DFT results

In the lab, Cu2GeS3 (Cc) shows a band gap of 1.59 eV (exciton photoluminescence). DFT-HSE06 gives orthorhombic Cu2GeS3 (copper germanium sulfide) (space group Cmc2_1, No. 36) a computed band gap of 1.5 eV.
DFT-r2SCAN gives cubic KSrHg2 (space group Fm-3m, No. 225) a volume of 33 Å³ per atom.
DFT-PBE gives cubic Li6PtTe2 (space group Fm-3m, No. 225) a density of 4.56 g/cm³, an energy above competing phases of 366 meV/atom, a cohesive energy of 2.74 eV/atom and a states at Fermi level of 0.06 per eV per atom.
DFT-HSE06 predicts that rhombohedral RbCd(NO2)3 (space group R3, No. 146) has a formation energy of -0.6 eV per atom.
r2SCAN+rVV10 gives trigonal Cs2PdBr6 (cesium hexabromopalladate(IV)) (space group P-3m1, No. 164) a magnetic moment of 0.0 μB per atom.
r2SCAN+rVV10 gives ZrTaTe6 (space group Pm) a magnetic moment of 0.0 μB per atom.
r2SCAN+rVV10 gives alpha-bismuth monobromide a hole mass in the heaviest direction of 2.57 mₑ, a holes' distance to the next band at their edge of 0.10 eV, an electrons' least distance to the next band, among the states near their edge of 0.01 eV, a holes' least distance to the next band, among the states near their edge of 0.03 eV and a mean mass of the heavier carrier of 0.62 mₑ.
PBEsol, harmonic predicts that NaCl-type protactinium nitride has a lowest optical phonon at Γ (negative if imaginary) by PBEsol of 417 cm⁻¹, a highest phonon at Γ without the LO shift by PBEsol of 417 cm⁻¹, a lowest phonon among the waves that double the cell (negative if imaginary) by PBEsol of 117 cm⁻¹, a most imaginary phonon (negative, or 0 if there is none) by PBEsol of 0 cm⁻¹, a top of the phonon spectrum by PBEsol of 470 cm⁻¹ and a mean phonon frequency by PBEsol of 271 cm⁻¹.
DFT-r2SCAN gives orthorhombic LiMgN (lithium magnesium nitride) (space group Pnma, No. 62) a density-of-states mass of the electrons of 0.57 mₑ, an electron mass in the lightest direction of 0.35 mₑ, an electron mass in the heaviest direction of 0.45 mₑ, an electrons' distance to the next band at their edge of 0.04 eV, a density-of-states mass of the holes of 3.03 mₑ and a hole mass in the lightest direction of 0.84 mₑ.
DFT-r2SCAN gives tetragonal TaSiS (space group P4/nmm, No. 129) a density of 8.58 g/cm³, a cohesive energy of 5.87 eV/atom and a states at Fermi level of 0.382 per eV per atom.
DFT-r2SCAN gives trigonal K2In7 (space group P-3m1, No. 164) a formation energy of -0.2 eV per atom.
DFT-r2SCAN predicts that orthorhombic KSiBO4 (space group Pna2_1, No. 33) has a magnetic moment of 0.0 μB per atom.
DFT-r2SCAN gives LaZn2Sn2 (space group I4/mmm) a magnetic moment of 0.0 μB per atom.
r2SCAN+rVV10 gives tetragonal Cs5LaTe8 (space group I-4, No. 82) a volume of 47 Å³ per atom.
r2SCAN, for one domain at 0 K gives rhombohedral NaZnF3 (sodium zinc fluoride) (space group R3c, No. 161) a size of the longitudinal piezoelectric coefficient d along c of 10.3 pC/N.
DFT-HSE06 gives Sr2CdAs2 (space group Cmc21) a computed least direct gap of 1.20 eV, a density of 5.01 g/cm³ and an energy above competing phases of -76 meV/atom.
DFT-HSE06 gives tetragonal Rb2SbCl5 (space group I4mm, No. 107) a computed least direct gap of 4.43 eV and a computed band gap with spin-orbit coupling of 4.05 eV.
DFT-r2SCAN gives rhombohedral AcAl3S6 (space group R3, No. 146) a volume of 22 Å³ per atom.
DFT-r2SCAN predicts that LiV2ReO9 (space group P4/n) has a density of 3.97 g/cm³ and a cohesive energy of 5.60 eV/atom.
DD-r2SCANH with spin-orbit coupling gives tetragonal Ba2HgTeO6 (space group I4/m, No. 87) an excess of the least direct gap over the band gap by DD-r2SCANH of 0.01 eV.
perturbation theory for the dielectric response (r2SCAN) predicts that Cd4GeI4 (space group I-4) has an electronic permittivity behind the polarons of 5.88.
DFT-PBEsol gives rhombohedral PbSnO3 (lead metastannate) (space group R3c, No. 161) a formation energy of -1.5 eV per atom.
Measurements on HgO (Pnma) find a band gap of 2.19 eV (powder, photoconductivity). rev-vdW-DF2 predicts that orthorhombic HgO (mercuric oxide) (space group Cmcm, No. 63) has a computed band gap of 1.6 eV.
DFT-r2SCAN predicts that tetragonal NiSi2P3 (space group I-4m2, No. 119) has a magnetic moment of 0.0 μB per atom.
r2SCAN+rVV10 predicts that ScAgCdP2 (space group P3m1) has a density of 5.68 g/cm³ and a cohesive energy of 3.79 eV/atom.
at 0 K, r2SCAN predicts that BiGaO3 (space group Cm) has a largest clamped Pockels coefficient r of 24.79 pm/V, a largest clamped n³r of 290.8 pm/V and a clamped n³r over the permittivity along the field in the best direction of 9.53 pm/V.
r2SCAN with spin-orbit coupling gives Rh6BiSbAs3 (space group P-6m2) a mean spin splitting at the Fermi level in r2SCAN of 65 meV.
a learned potential, on a structure that the potential relaxed and DFT didn't gives tetragonal AgSn4PTe4 (space group I4/m, No. 87) a volume by a learned potential, on a structure that it relaxed and DFT didn't of 27.33 Å³ per atom, a formation energy by a learned potential, on a structure that it relaxed and DFT didn't of -0.150 eV per atom and an energy above rivals by a learned potential, on a structure that it relaxed and DFT didn't of 103 meV per atom.
DFT-HSE06 predicts that rhombohedral Ac2GeI2 (space group R-3m, No. 166) has a computed least direct gap of 0.87 eV and a computed band gap with spin-orbit coupling of 0.79 eV.
Experimentally, PbTiO3 (P4mm) has a refractive index of 2.668 (ceramic, at 633 nm). r2SCAN, of the electrons alone, at long wavelengths predicts that tetragonal lead titanate (space group P4mm, No. 99) has a refractive index of 2.437 and a birefringence of 0.065.
r2SCAN+rVV10 gives TlCuHfTe3 (space group Cmcm) a formation energy of -0.6 eV per atom.
rev-vdW-DF2 gives monoclinic SnICl (space group P2_1/c, No. 14) a density of 4.89 g/cm³ and an energy above competing phases of 20 meV/atom.